First-principles data

At the N12 level, reidite (ZrSiO4) (space group I41/a) shows a bulk modulus of 246 GPa. Experimentally, ZrSiO4 (phase not stated) has a bulk modulus of 228 GPa.

According to HSE06+D3, an isolated sheet of stannic sulfide (space group #166) (2 monolayers) has an electron affinity of 4.9 eV. As measured, SnS2 (P-3m1) has an electron affinity of 4.16 eV (single crystal, 300 K, slight surface contamination, possible band bending, XPS and IPES).

At the HSE level, FeTaTi<sub>2</sub> (space group #123) shows a density of states within about 0.2 eV of the Fermi level of 0.566 states/eV per atom and a mean Fermi velocity of 4.224 10⁵ m/s.

According to MVS, a neutral Pd vacancy in Zr4RuPd (space group P4/mmm) (24-atom cell) has a density of states within about 0.4 eV of the Fermi level of 0.786 states/eV per atom.

According to HLE17, Re at the Mo position in AlNiMoTa (space group #216) (12.5% Re-doped) (remark: doubtful: the average over energy may be far from the value at the Fermi level itself, and can even change the other way) has a density of states within about 0.4 eV of the Fermi level of 0.616 states/eV per atom.

According to HSE, Fe substituting for Co in CoSi4 (space group P3121) (1 in 6) has a density of states within about 0.4 eV of the Fermi level of 0.173 states/eV per atom.

According to rMS-RPBEl, neutral antisite W on the Al sublattice (next to 8 Al, 2 Nb and 2 Ta) in Al<sub>9</sub>WNbTa (space group #42) (36-atom cell, chemical potentials of the pure elements) (remark: doubtful: it includes the strain energy of another functional's geometry) has a formation energy of 1.7 eV.

At the GGA-PBEsol level, a neutral S-on-P antisite in Cs2NiP2S6 (space group P21/c) (44-atom cell, from the pure elements) shows a formation energy of 2.4 eV.

According to r²SCAN, InAu<sub>4</sub>Cu<sub>4</sub> (space group #8) (remark: doubtful: it includes the strain energy of another functional's geometry) has a formation energy of 0.0 eV per atom.

At the MACE-MPA-0 (machine-learned potential) level, MnCuSrSe<sub>3</sub> (space group #63) (remark: without LO-TO splitting) shows a highest zone-center phonon frequency of 187 cm⁻¹.

According to r2SCAN+rVV10, Sn at the Sb position in chromium antimony triselenide (space group #62) (1 out of 8) has a net spin moment of the cell of 23 μB and a largest spin moment on one atom of 3.033 μB.

According to DD-PBE0, Mo<sub>2</sub>NaRb<sub>3</sub>O<sub>8</sub> (space group #164) has a calculated widest gap near the Fermi level of 8.074 eV and a calculated gap between filled and empty levels of 8.074 eV. Experimentally, it has an optical gap of 4.84 eV (UV-vis-NIR diffuse reflectance edge).

At the r²SCAN level, the (11-20) surface of Zr4Sb2AsP (space group P-3m1) (5.7 Å film) shows a density of states within about 0.2 eV of the Fermi level of 0.334 states/eV per atom.

At the PET-OMat-S (machine-learned potential) level, the Heusler InAg<sub>2</sub>Y(1 1 0) surface (4.9 Å slab) shows a surface energy of 0.9 J/m².

According to EAM (force field), the Cu<sub>4</sub>PtCo(10-10) surface (space group #164) (13.5 Å slab) has a surface energy of 2.0 J/m².

According to r²SCAN, HfSrSb<sub>2</sub> (space group #166) has a volume of 30 Å³ per atom.

According to HSE, the (100) surface of CrRu3 (space group Imm2) (4.0 Å film) has a calculated band gap of 0.0 eV.

At the HSE level, the Sn<sub>2</sub>Hf<sub>6</sub>Ge(10-10) surface (space group #189) (19.6 Å slab) shows a calculated band gap of 0.0 eV.

At the rVV10 level, V2CdBr6 (space group C2/m) (remark: not the ground state; doubtful) shows a hole mass (harmonic mean over directions) of 4.792 m_e.

According to r²SCAN, the AlIn<sub>3</sub>P<sub>4</sub>(11-20) surface (space group #166) (9.5 Å slab) has a surface energy of 0.6 J/m².

According to rev-vdW-DF2, neutral antisite Au on the Mg sublattice in AlAu<sub>5</sub>Mg (space group #123) (28 atoms per supercell) has a density of states within about 0.4 eV of the Fermi level of 0.307 states/eV per atom.

According to HSE, N at the O position (site 4 of 4) in Sn<sub>2</sub>TaBa<sub>3</sub>O<sub>9</sub> (space group #123) (1 out of 18) has a density of states within about 0.4 eV of the Fermi level of 0.039 states/eV per atom.

According to WC, Sb at the S position in silver(I) sulfite (space group #14) (1 out of 8) has a net spin moment of the cell of 0.914 μB and a largest spin moment on one atom of 0.148 μB.

According to r²SCAN, LuScNi2Ga4 (space group Amm2) has a transverse speed of sound in a polycrystal of 2.884 km/s and an elastic Debye temperature of 380.4 K.